La5RuTe4 (I4/m) by PBEsol => elastic constant C33 118.7 GPa, elastic constant C44 16.39 GPa, polycrystalline Poisson's ratio ν (Hill average) 0.284, polycrystalline longitudinal sound velocity 3.652 km/s, aggregate shear-wave velocity VS 2.004 km/s, Debye temperature from elastic constants 210.3 K
Ba2Pd2Se3S (Pm) by PET-OMat-S+D3(BJ) (machine-learned potential) => bulk modulus K 40 GPa
CuZn2P2O8 (P-1) by SevenNet-0 (machine-learned potential) (remark: without LO-TO splitting) => ω_max(Γ) 1026 cm⁻¹
YPt5As (P4/mmm), neutral vacant Pt site (Vac_Pt) (10-fold site), vs. pure elements, 28 atoms/cell by HSE06 (remark: doubtful: it includes the strain energy of another functional's geometry) => E_form 1.53 eV
CaCl2-type platinum dioxide(100) slab, 13.4-Å-thick slab by HISS (remark: doubtful: it includes the strain energy of another functional's geometry) => specific surface energy 2.55 J/m2
Sc3Cu2(110) slab (P4/mmm), 9.1-Å-thick slab by PBEsol => specific surface energy 1.34 J/m2
Ni6SiSb (P4/mmm), Cu-on-Si substitution (Cu_Si), 1 out of 4 by r²SCAN => DOS within ~0.4 eV of EF 0.738 states/eV per atom
Ba2ScP2 (C2/c), neutral vacant P site (Vac_P), 30-atom supercell by PBEsol => DOS within ~0.4 eV of EF 0.686 states/eV per atom
In5As2Sb3 (C2/m), neutral Sb vacancy (site 1 of 2), 30-atom cell, from the pure elements by HSE06 (remark: doubtful: it includes the strain energy of another functional's geometry) => E_form -0.22 eV
strontium orthovanadate (R-3m), Sn-on-vanadium substitution (Sn_V), 12.5% Sn doping by r²SCAN (remark: doubtful: the cell's symmetry or starting geometry may have kept it from a lower structure) => largest on-site spin moment 0.322 μ_B
Pd3Te2 (R32), (0001) surface, 7.9 Å film by HISS (remark: doubtful: it includes the strain energy of another functional's geometry) => specific surface energy 1.15 J/m2
tausonite (strontium titanate), C-on-O substitution (C_O), 1 out of 24 by r²SCAN => substitution energy E_sub 8.71 eV
KHS (R3m), (11-20) surface, 12.3 Å film by HISS => calculated band gap 4.55 eV
ordered In0.5Al0.5Se (Cc) by HSE06 => calculated lowest direct band-gap energy E_dir 1.267 eV, harmonic mean of the directional hole effective masses 0.497 m_e
Sr11Ca (P4/mmm), neutral Sr interstitial (Sr_i), 24-atom supercell by r²SCAN => DOS within ~0.4 eV of EF 1.208 states/eV per atom
PtAu3 (Pmmm), (110) surface, 9.3 Å film by r2SCAN+SOC => specific surface energy 1.09 J/m2
Sc2Rh3Sn2 (R3m), Si-on-Sn substitution (Si_Sn) (11-fold site), 1 out of 8 by r²SCAN => cell length a 4.479 Å, c lattice constant 21.64 Å, ⟨dNN⟩ (dopant site, 11-fold coordination) 2.865 Å, volumetric strain based on volume per atom -1.552 %
Ta3Sn (Pm-3n), Bi-on-Sn substitution (Bi_Sn), 25% Bi doping by r2SCAN+SOC => DOS within ~0.4 eV of EF 0.862 states/eV per atom
MgY2Te4 (I41/amd), Cu substituting for Mg, 1 in 4 by WC (remark: doubtful: it includes the strain energy of another functional's geometry) => substitution energy E_sub 2.42 eV
K4HgP2 (R-3m), (11-20) surface, 8.4 Å film by PBE0@PBE => calculated lowest direct band-gap energy E_dir 1.586 eV
Pt4PdZn5(110) slab (P4/mmm), 6.0-Å-thick slab by MACE-MPA-0 (machine-learned potential) => specific surface energy 1.41 J/m2
Mg3Cu8Zn (Cm) by HISS => DOS within ~0.4 eV of EF 0.276 states/eV per atom
VNi2Si3 (P-4m2), Ti-on-vanadium substitution (Ti_V), 1 out of 4 by r2SCAN+SOC (remark: doubtful: it includes the strain energy of another functional's geometry) => substitution energy E_sub -1.06 eV
Au2SnBi, (001) film, about 8 Å thick ({10-10} on the underlying hexagonal axes), with Sb for the outermost Bi by TASK => DOS within ~0.2 eV of EF 0.338 states/eV per atom
chalcopyrite AgGaS2 (I-42d), Te substituting for Ag, 25% Te by PBEsol => calculated maximum gap around the Fermi energy 0.239 eV, calculated occupied-unoccupied gap 0.000 eV [experiment: undoped AgGaS2 (I-42d): band gap 2.67 eV (powder, UV-visible diffuse reflectance)]
TaSn3S7Se (P3m1) by optB86b-vdW => DOS within ~0.4 eV of EF 0.208 states/eV per atom
Ca2Pt3PdAl4 (P-4m2), neutral Pt vacancy (5-fold site), 30-atom cell, from the pure elements by HSE06 (remark: doubtful: it includes the strain energy of another functional's geometry) => E_form 3.41 eV
Hf3C2Si (P63/mmc) by PBEsol => DOS within ~0.4 eV of EF 0.259 states/eV per atom, GH 140.1 GPa, VRH Young's modulus 337.7 GPa, elastic constant C11 364.7 GPa, elastic constant C12 92.65 GPa, elastic constant C13 114.5 GPa
WC-type niobium nitride by SOGGA => DOS within ~0.4 eV of EF 0.154 states/eV per atom
ZrPt2S2Se4 (Cm), Sb substituting for S (next to 1 Pt and 2 Zr), 12.5% Sb by rVV10 (remark: doubtful: the cell isn't fully relaxed) => total spin magnetic moment of the cell 0.723 μ_B, largest on-site spin moment 0.139 μ_B
gadolinium oxytelluride (I4/mmm) by EV93 => net magnetization 2.80 μ_B/atom
ordered CdTe0.25Se0.75 (P-43m) by BLYP => conduction-band effective mass 0.03 m_e